Simulation summary

We ran PBEsol on the (001) surface plane of VSi2 (vanadium disilicide) in Fddd (8.3 Å thick layer) and found that its calculated band gap is 0.00 eV. Measurements on bulk VSi2 (P6222) find a band gap of 0 eV (a metal, no gap).
We ran HSE06@PBE on Zn4Se3Te in P1 and found that its calculated band gap is 1.94 eV.
When a (110)-oriented Heusler ZrCu2Al surface in Fm-3m (6.6 Å thick layer) is calculated with LDA, the calculated band gap is 0.00 eV.
When the (110) surface plane of SnS2 (tin(IV) sulfide) in I-42d (8.7 Å thick layer) is calculated with rVV10, the calculated band gap is 1.48 eV. As measured, bulk SnS2 (2H polytype, hexagonal layered, P-3m1) has a band gap of 2.25 eV (single crystal, 300 K, FTIR optical absorption).
When the (110) surface of LaNO4 in I41/amd (10.0 Å film) is calculated with PBE0@PBE, the calculated band gap is 6.06 eV.
We ran r2SCANh on Ta3Nb3AsP5 in Cm and found that its calculated band gap is 0.00 eV.
When BaCO3 (barium carbonate) in Pnma is calculated with LDA, the calculated band gap is 4.19 eV.
We ran LDA (VWN) on the (110) surface of TiNbCN in P4/mmm (8.7 Å film) and found that its calculated band gap is 0.00 eV.
When a (100)-oriented CdZn4SSe4 surface in Imm2 (4.1 Å thick layer) is calculated with HSE06@PBE, the calculated band gap is 3.26 eV.
We ran PBEsol+D3 on a 2D sheet of SiH in P-3m1 (4L) and found that its calculated band gap is 1.99 eV.
When NaCl-type calcium sulphide is calculated with HSE06@PBE, the calculated band gap is 3.48 eV. When CaS (Fm-3m) is measured, the band gap is 4.41 eV.
We ran PBE0@PBE on the (10-10) surface of 6H-ZnS in P63mc (4.4 Å film) and found that its calculated band gap is 2.51 eV. Measurements on bulk ZnS (6H, P63mc) find a band gap of 3.84 eV.
We ran PBE on a (111)-oriented Cu3Au-type Ni3Mn surface (4.0 Å thick layer) and found that its calculated band gap is 0.00 eV. In the lab, bulk Ni3Mn (ordered fcc, Pm-3m) shows a band gap of 0 eV (metallic, no gap).
When WMoTe4 in P-6m2 is calculated with rVV10, the calculated band gap is 0.73 eV.
When a (010)-oriented PdNiSi2 surface in P2_1/m (6.8 Å thick layer) is calculated with r2SCAN, the calculated band gap is 0.00 eV.
We ran HSE06@PBE on InGa2PSb2 in Cm and found that its calculated band gap is 0.76 eV.